Calculated properties

With DFT-PBEsol, we obtain for NbMoCN (P3m1, trigonal) a calculated band gap of 0.00 eV.

Calculations on Au₄In₇Bi (Amm2, orthorhombic) with RPBE yield a volume of 26.6 Å³ per atom.

With DFT (LDA), we obtain for a sheet of VTe2 (+2.25% uniaxial strain in its plane, at right angles to a shortest lattice vector) a work function of 4.94 eV.

In experiments on SiO2 (amorphous), the electron mass is 0.5 m_e (film, tunnelling effective mass, thermally grown thin oxide, Fowler-Nordheim tunnelling). Calculations on SiO₂ (Pna2₁, orthorhombic) (sheared by +0.75% between the [100] and [010] axes) with optB88-vdW yield a mean electron effective mass of 0.55 electron masses.

Calculations on Co3Cu3Sn2 (Amm2) (-3% biaxial strain in the (001) plane) with SevenNet-l3i5 (machine-learned potential) yield a volume of 13.3 Å³ per atom.

Calculations on GaInN₂ (P3m1, trigonal) with SevenNet-0+D3(BJ) (machine-learned potential) yield a formation energy of -0.25 eV per atom.

With PBE+D3(BJ), we obtain for Bi₂Se (P-3m1, trigonal) a calculated band gap of 0.00 eV.

Calculations on WMoS₃Se (Cm, monoclinic) (biaxially strained by +1.5% in the (100) plane) with r2SCAN+rVV10 yield a hole mass (harmonic mean over directions) of 0.691 m_e.

Calculations on HfPtSe₄ (C2/m, monoclinic) with rev-vdW-DF2 yield a volume of 23.5 Å³ per atom.

Calculations on TiTaW₂N₄ (P3m1, trigonal) with RPBE (remark: doubtful: it includes the strain energy of another functional's geometry) yield a formation energy of -0.37 eV per atom.

Calculations on Zr₄SSe₇ (C2, monoclinic) with DFT (r2SCAN) yield a mean distance from the Zr site to its 4 nearest neighbours of 2.523 Å.

Calculations on Cu₄Br₃Cl (Pm-3m, cubic) with DFT-PBEsol (remark: without LO-TO splitting) yield a highest zone-center phonon frequency of 160 cm⁻¹.

With DFT (LDA), we obtain for InSb (P4/nmm, tetragonal) (remark: doubtful) a density of states within about 0.2 eV of the Fermi level of 0.221 states/eV per atom and a mean Fermi velocity of 6.492 10⁵ m/s.

Calculations on Cd₂ZnSe₃ (Imm2, orthorhombic) with DFT (LDA) yield an elastic Debye temperature of 214.6 K.

Calculations on In₂PAs (P-4m2, tetragonal) with PET-MAD-S 1.6 (machine-learned potential) yield an elastic constant C44 of 37.04 GPa, a Poisson's ratio (Hill average) of 0.306, a Vickers hardness (empirical estimate) of 4.057 GPa, a longitudinal speed of sound in a polycrystal of 4.316 km/s, a transverse speed of sound in a polycrystal of 2.284 km/s and an elastic Debye temperature of 253.2 K.

When unstrained In2Si2O7 (C2/m) is measured, the volume is 11.89 Å³/atom (300 K, diffraction). With CHGNet 0.3.0 (machine-learned potential), we obtain for thortveitite-type In₂Si₂O₇ (biaxially strained by +2% in the (001) plane) a volume of 12.6 Å³ per atom.